Computed values

ThTaN<sub>3</sub> [R-3c, #167], compare: elements
functional: RPBE
V<sub>RPBE</sub>: 13.43 A^3/atom
RPBE enthalpy of formation ΔH<sub>f</sub> at 0 K: -1.248 eV/atom

LaNiAl2 [Cmcm], compare: elements
functional: RPBE
V<sub>RPBE</sub>: 20.51 A^3/atom
RPBE enthalpy of formation ΔH<sub>f</sub> at 0 K: -0.578 eV/atom

1T-manganese dioxide, compare: structure
functional: RPBE
V<sub>RPBE</sub>: 14.40 A^3/atom
RPBE enthalpy of formation ΔH<sub>f</sub> at 0 K: -1.545 eV/atom
maximum local magnetic moment (RPBE): 2.57 Bohr magnetons
expt.: MnO2 (Braunstein): formation enthalpy = -520 kJ/mol (298 K); MnO2 (P42/mnm): volume = 9.21 Å³/atom (diffraction)

L12 ZrPt3 [Pm-3m], compare: structure
functional: RPBE
V<sub>RPBE</sub>: 16.85 A^3/atom
RPBE enthalpy of formation ΔH<sub>f</sub> at 0 K: -1.022 eV/atom
expt.: volume = 15.88 Å³/atom (diffraction); ZrPt3 (P63/mmc): formation enthalpy = -552 kJ/mol (298 K)

CsGeF<sub>3</sub> [R3m, #160], compare: mixture
functional: RPBE
V<sub>RPBE</sub>: 26.70 A^3/atom
RPBE enthalpy of formation ΔH<sub>f</sub> at 0 K: -2.410 eV/atom

ThIrGe [Pnma, #62], compare: mixture
functional: RPBE
V<sub>RPBE</sub>: 21.07 A^3/atom
RPBE enthalpy of formation ΔH<sub>f</sub> at 0 K: -0.890 eV/atom

YFeI [P6<sub>3</sub>/mmc, #194], compare: elements
functional: RPBE
V<sub>RPBE</sub>: 31.89 A^3/atom
RPBE enthalpy of formation ΔH<sub>f</sub> at 0 K: -0.691 eV/atom
maximum local magnetic moment (RPBE): 1.58 Bohr magnetons

Ta<sub>3</sub>C<sub>2</sub>N [P6<sub>3</sub>/mmc, #194], compare: mixture
functional: RPBE
V<sub>RPBE</sub>: 11.27 A^3/atom
RPBE enthalpy of formation ΔH<sub>f</sub> at 0 K: -0.680 eV/atom

PtBrCl [P-1, #2], compare: mixture
functional: RPBE
V<sub>RPBE</sub>: 36.04 A^3/atom
RPBE enthalpy of formation ΔH<sub>f</sub> at 0 K: -0.303 eV/atom

SrCu<sub>2</sub>GeSe<sub>4</sub> [Ama2, #40], compare: mixture
functional: RPBE
V<sub>RPBE</sub>: 25.73 A^3/atom
RPBE enthalpy of formation ΔH<sub>f</sub> at 0 K: -0.652 eV/atom

α-platinum(IV) oxide [P-3m1, #164], compare: structure
functional: RPBE
V<sub>RPBE</sub>: 16.50 A^3/atom
RPBE enthalpy of formation ΔH<sub>f</sub> at 0 K: -0.368 eV/atom
expt.: PtO2 (phase not stated): formation enthalpy = -133.98 kJ/mol (298 K)

Mn5Si3-type Zr5Si3 [P63/mcm], compare: mixture
functional: RPBE
V<sub>RPBE</sub>: 19.66 A^3/atom
RPBE enthalpy of formation ΔH<sub>f</sub> at 0 K: -0.812 eV/atom
expt.: volume = 18.71 Å³/atom (diffraction), formation enthalpy = -138 kcal/mol (298 K)